orthorhombic SrCuO2 (space group Cmmm, #65); HSE06 hybrid DFT (remark: doubtful); calculated bandgap: 0.9 eV; vs measured: SrCuO2 (phase not stated): optical gap = 1.8 eV
rhombohedral Mg7S2Se2Te3 (space group R3m, #160), under biaxial strain of -2.25% in the (11-20) plane, other dimensions fixed; HSE06 hybrid DFT; calculated bandgap: 2.4 eV
monoclinic NbHfPt2S8 (space group C2/m, #12); rVV10; calculated bandgap: 0.0 eV
Sc2ZrPd (space group P4/mmm), -1% biaxial strain in the (001) plane; DFT-LDA; calculated bandgap: 0.0 eV
SiGa (space group I-4m2); WC; calculated bandgap: 0.0 eV
rhombohedral Sc2CoVO6 (space group R3, #146); HSE06 hybrid DFT (remark: doubtful); calculated bandgap: 0.0 eV
W2IrCo2Si4 (space group P3m1); HSE06 hybrid DFT; calculated bandgap: 0.0 eV
monoclinic InAlCl6 (space group C2, #5), +1.5% uniaxial deformation along [100], cell otherwise fixed; DD-PBE0; calculated bandgap: 6.6 eV
monoclinic In2Ga2SnO8 (space group C2/m, #12); DFT (PBEsol); calculated bandgap: 1.5 eV
Ti3MoGa2 (space group Cmmm); r2SCAN+SOC; calculated bandgap: 0.0 eV
LaMoN3 (space group P21/m), +2% biaxial strain in the (001) plane, other dimensions held; HSE06 hybrid DFT; calculated bandgap: 2.3 eV
monoclinic CaMg2Hg3O6 (space group C2/m, #12); DD-RSH-CAM+SOC; calculated bandgap: 4.5 eV
orthorhombic BaCa3O4 (space group Cmmm, #65), at 1.5 GPa; HSE06 hybrid DFT; calculated bandgap: 4.3 eV
orthorhombic LuPdAl (space group Pnma, #62), under uniaxial strain of -1.5% in the [001] direction; HSE06 hybrid DFT; calculated bandgap: 0.0 eV
zinc telluride (ZnTe), +2.25% [110]/[001] shear strain; HSE06 hybrid DFT; calculated bandgap: 2.1 eV; vs measured: unstrained ZnTe (F-43m): band gap = 2.39 eV (2 K)
trigonal Rh7Au2 (space group P-31m, #162); HSE12s; calculated bandgap: 0.0 eV